First-principles data

r²SCAN run on AlLaO3 [Imma, No. 74] finished: electronic contribution to the dielectric constant from r2SCAN = 4.40 [experiment: AlLaO3 (perovskite, R-3c): electronic permittivity = 4.51 (single crystal, FTIR reflectivity with factorized TO-LO fit)]
r²SCAN run on Ba2O6TaTl [Fm-3m, No. 225] finished: electronic contribution to the dielectric constant from r2SCAN = 4.83
r²SCAN run on CaAl2Te4 [I422] finished: electronic contribution to the dielectric constant from r2SCAN = 7.24
r²SCAN run on AsO8PSb2 [P-1, No. 2] finished: electronic contribution to the dielectric constant from r2SCAN = 3.56
r²SCAN run on ClIrS [Pmmn, No. 59] finished: electronic contribution to the dielectric constant from r2SCAN = 17.73
r²SCAN run on Na2Pb2SrTe4 [R-3m, No. 166] finished: electronic contribution to the dielectric constant from r2SCAN = 8.20
r²SCAN run on SSeSi [I4_122, No. 98] finished: electronic contribution to the dielectric constant from r2SCAN = 5.19
r²SCAN run on BaHf2O6Pb [Fm-3m, No. 225] finished: electronic contribution to the dielectric constant from r2SCAN = 5.19